First-principles data

Within PBEsol+D3, Al4Ga2CdLa in P4/mmm, tetragonal is found to have an E_f of -0.22 eV/atom.
α-molybdenum diboride was studied in r2SCAN, where its a-axis length equals 3.020 Å, its c equals 3.325 Å, its D_calc equals 7.433 g cm⁻³ and its mean nearest-neighbour distance equals 1.966 Å. In experiments on MoB2 (P6/mmm), a = 3.05, c = 3.113 Å (AlB2 type, high-temperature form) and the density is 7.9 g/cm³ (C32).
Within HSE06, ordered ReS0.5Se0.5Te in R3m, rhombohedral is found to have a calculated energy gap of 0.00 eV.
Within HISS, Ru2Bi3ScO9 in C2/m, monoclinic is found to have a maximum local spin moment of 0.712 μ_B.
Within r2SCAN+D3(BJ), W3MoS8 in Imm2 (at 2 GPa) is found to have a calculated min. direct gap of 1.706 eV. In the lab, Mo0.25W0.75S2 (alloy, P63/mmc) shows a band gap of 2.27 eV (1 layer, 300 K, scanning tunnelling spectroscopy).
Ga4Au4PdNi3Pt4 in I4mm, tetragonal was studied in TM, where its calculated energy gap equals 0.00 eV.
ordered Hg0.4Mg0.6S0.2Se0.8 in R3m, rhombohedral (+0.8% strain applied along the [0001] axis) was studied in HSE06, where its calculated min. direct gap equals 1.047 eV, its E(ε) − E(0) equals 0.153 meV atom⁻¹ and its longitudinal stress in uniaxial tension (+) or compression (−) equals 0.526 GPa.
Within MACE-MPA-0 (machine-learned potential), NbS2 (niobium(IV) sulfide) in P63/mmc, hexagonal (remark: doubtful: it includes the strain energy of another functional's geometry) is found to have an E_f of -0.99 eV/atom. Measurements on NbS2 (phase not stated) find a formation enthalpy of -356 kJ/mol (298.15 K).
Within r2SCAN+D4, C8H10N14O4 in P-1, triclinic (-1% biaxial strain parallel to (001)) is found to have a mean atomic volume of 9.6 A^3/atom. When unstrained C8H10N14O4 (P-1) is measured, the volume is 9.96 Å³/atom (150 K, diffraction).
Within SevenNet-l3i5 (machine-learned potential), Al2Cr3HfC2 in P3m1, trigonal is found to have an E_f of -0.26 eV/atom.
Within r2SCAN, HMnOBr in Cmc21, orthorhombic is found to have a maximum local spin moment of 4.539 μ_B.
Within PBEsol, SbNiF6 in R-3, rhombohedral (under 3 GPa pressure) is found to have a net magnetization of 0.16 Bohr magnetons per atom.
Within MACE-MPA-0 (machine-learned potential), Pd5FeSb in P4/mmm, tetragonal (-1.5% strain applied along the [110] axis) is found to have an E(ε) − E(0) of 1.649 meV atom⁻¹ and a longitudinal stress in uniaxial tension (+) or compression (−) of -2.167 GPa.
Within rSCAN, MoYN3 in Ama2, orthorhombic is found to have a hole effective mass (harmonic mean over directions) of 0.821 m_0.
Sb8Te3 in R-3m, rhombohedral was studied in vdW-DF-cx (remark: doubtful: it includes the strain energy of another functional's geometry), where its E_f equals -0.06 eV/atom.
Mn3NbTi2 in P4/mmm, tetragonal (-1.5% strain applied along the [001] axis) was studied in LDA, where its mean atomic volume equals 12.6 A^3/atom.